Calculated properties

Compound; Space group; Case; Theory; Remark; Result; observed
cubic Laves phase LaPt₂; -; -; PW91; -; computed band gap 0.00 eV; band gap = 0 eV (a metal, no gap)
zinc-blende CdS; F-43m; -; PET-MAD-S 1.6 (machine-learned potential); -; bulk modulus 61 GPa; CdS (greenockite, P63mc): bulk modulus = 62.7 GPa (single crystal, 298 K, adiabatic)
wurtzite indium arsenide; P6₃mc, No. 186; -2% biaxial strain in the (0001) plane; PBEsol; -; "lattice constant a 4.213 Å; lattice constant c 7.153 Å"; unstrained InAs (wurtzite, P63mc): a = 4.274 Å
S7 Se1 Sn4; R3m, No. 160; -; PBE; -; "lattice constant a 7.526 Å; lattice constant c 18.20 Å"; -
Al5 In1 O12 W1; P1, No. 1; -; MACE-MPA-0 (machine-learned potential); -; "shear modulus (Hill average) 80.16 GPa; Young's modulus (Hill average) 210.1 GPa; highest zone-centre vibration of the computed cell 840.6 cm⁻¹; energy of mixing from In6WO12 and Al6WO12 in the R-3 structure 31.14 meV/atom; Poisson's ratio (Hill average) 0.310; longitudinal speed of sound in a polycrystal 7.293 km/s"; -
TiTaNbC3; I4mm; neutral C vacancy (next to 1 Nb, 1 Ta and 4 Ti), 30-atom cell; revTPSS; -; density of states within about 0.4 eV of the Fermi level 0.333 states/eV per atom; -
H2 Li1 N1 O3; P2₁/c, No. 14; -; rev-vdW-DF2; doubtful; hole mass (harmonic mean over directions) 6.388 m_e; -
Nb1 S2 Se2 Sn1; P3m1, No. 156; neutral Sn antisite on the Se site (Sn_Se) (next to 3 Nb), 24-atom supercell; PBE+D3(BJ); -; "mean outward shift of the defect site's first shell of neighbours 0.218 Å; largest shift of a host atom 0.301 Å"; -
Ca1 Cu4 Ge4 La1; C2/m, No. 12; -; PBE; -; shortest distance between two atoms 2.455 Å; -
O3-type sodium chromium disulfide; -; neutral S monovacancy (V_S), 28-atom supercell; r2SCAN; doubtful; "net spin moment of the cell 23 μB; largest spin moment on one atom 3.115 μB"; -
Bi3 Sb1 Te6; -; neutral Te monovacancy (V_Te) (site 5 of 6) in a sheet, 20-atom supercell; HSE06@PBE; doubtful; ionization energy 4.84 eV; -
Co1 O2 Zn1; R-3m, No. 166; substitutional Cr on the Co site (Cr_Co), substituted fraction x = 1/7; PBEsol; not the ground state; substitution energy -2.11 eV; -
In1 N6 Sc5(100) surface; C2/m, No. 12; 6.8 Å slab; HSE06; -; computed smallest direct gap 1.932 eV; -
C1 N1 Zr2; P-3m1, No. 164; substitutional P on the C site (P_C) (site 2 of 2), substituted fraction x = 1/9; LAK; -; density of states within about 0.4 eV of the Fermi level 0.245 states/eV per atom; -
RhCo; R-3m; (11-20) surface, 7.9 Å film; AM05; -; "density of states within about 0.2 eV of the Fermi level 1.566 states/eV per atom; spin polarisation near the Fermi level -24.84 %; largest spin moment on one atom 1.990 μB"; -
Sc2BiSbSe4Te2; Cm; sheet, 1 layer; LDA; doubtful; ionization energy 4.73 eV; -